DFT results

[GGA-PBEsol] SnBi (Pm-3m) (remark: doubtful: it includes the strain energy of another functional's geometry): formation energy = 0.1 eV per atom
[GGA-PBE] TiCo6Ge3Si3 (P3m1), -3% biaxial strain in the (0001) plane: magnetic moment = 0.0 μB per atom
[PET-OMAD-S (machine-learned potential)] BaSrHf2O6 (P4/mmm), -1% biaxial strain in the (001) plane: energy relative to the unstrained cell = 3.461 meV/atom, mean in-plane stress, positive in tension = -4.038 GPa
[GGA-PBE] Sr2NbHfO6 (strontium niobium hafnium oxide) (#123): formation energy = -3.1 eV per atom
[GGA-PBEsol] rutile GeO2 (P42/mnm): shear modulus (Hill average) = 133.5 GPa, Young's modulus (Hill average) = 335.7 GPa, elastic constant C11 = 296.2 GPa, elastic constant C12 = 171.9 GPa, elastic constant C13 = 166.9 GPa; vs measured: shear modulus = 150.9 GPa (rutile, 293 K, Hill average of single-crystal elastic constants, ultrasonic pulse), Young's modulus = 378 GPa (tetragonal), C11 = 337.2 GPa (rutile structure, 298 K), C12 = 188.2 GPa (rutile structure, 298 K), C13 = 187.4 GPa (rutile structure, 298 K)
[GGA-PBEsol] K2LuAgI6 (Fm-3m): formation energy = -1.3 eV per atom
[GGA-PBEsol] rhombohedral barium titanium oxide (#160): lattice constant a = 5.649 Å, lattice constant c = 6.945 Å, density = 6.052 g/cm³, mean distance to the nearest neighbour = 2.058 Å, shortest distance from O to its first shell of neighbours = 1.881 Å, longest distance from O to its first shell of neighbours = 1.881 Å; vs measured: a = 5.656, c = 6.953 Å (diffraction); BaTiO3 (P4mm): density = 6.04 g/cm³
[MS2] ZrSi3C4 (Pmm2) (remark: doubtful: it includes the strain energy of another functional's geometry): formation energy = 0.6 eV per atom
[GLLB-SC] MgGeO3 (magnesium metagermanate) (#12), biaxial ε∥ = +3%, (001) plane: electron effective mass = 0.38 electron masses
[GGA-PBE] B3 silver(I) bromide, biaxial ε∥ = +0.5%, (001) plane: lowest optical phonon at the zone centre (negative if imaginary) = 95.08 cm⁻¹
[GGA-PBEsol] Pd-Au compound PdAu (#166), biaxial ε∥ = +0.5%, (0001) plane: volume = 16 Å³ per atom
[r2SCAN+D3(BJ)-ATM] KNbO3 (R-3): energy relative to the R3m structure = 43.03 meV/atom
[SevenNet-l3i5 (machine-learned potential)] Li2AgAl3O6 (C2/m): lowest optical phonon at the zone centre (negative if imaginary) = 38.02 cm⁻¹
[GGA-PBE] Zr2TiC3 (zirconium titanium carbide) (#71): volume = 12 Å³ per atom
[PET-MAD-S 1.6 (machine-learned potential)] tetragonal Ruddlesden-Popper Hf2Sr3O7, under 5 GPa: volume = 14 Å³ per atom
[r²SCAN] CuPt-ordered Ga0.5Al0.5As (#160): calculated smallest direct gap = 1.318 eV
[rVV10] TiMo3S8 (titanium molybdenum sulfide) (#187): shear modulus (Hill average) = 30.18 GPa, Young's modulus (Hill average) = 76.53 GPa, elastic constant C11 = 187.7 GPa, elastic constant C12 = 57.91 GPa, elastic constant C13 = 12.34 GPa, elastic constant C33 = 56.00 GPa
[MACE-MPA-0 (machine-learned potential)] Ru-Fe-Ni-Al compound RuFeNiAl (#216): lowest optical phonon at the zone centre (negative if imaginary) = 186.3 cm⁻¹
[r2SCAN+D3(BJ)] Sc4Bi2SeTe8 (#8) (remark: doubtful): electron effective mass = 0.60 electron masses
[GGA-PBEsol] Ti-V-Ga compound TiVGa5 (#26), biaxial ε∥ = +1%, (010) plane: density of states within about 0.4 eV of the Fermi level = 0.491 states/eV per atom
[vdW-DF-cx] SnSi5Ge6 (#8): formation energy = 0.1 eV per atom
[HSE] Ga2In2SeTe3 (#42): calculated smallest direct gap = 0.917 eV
[optB88-vdW] CdSnTe2 (P-6m2): volume = 41 Å³ per atom
[GGA-PBEsol] double perovskite Cs2AgSbCl6 (Fm-3m), -1% uniaxial strain along [001]: calculated band gap = 1.2 eV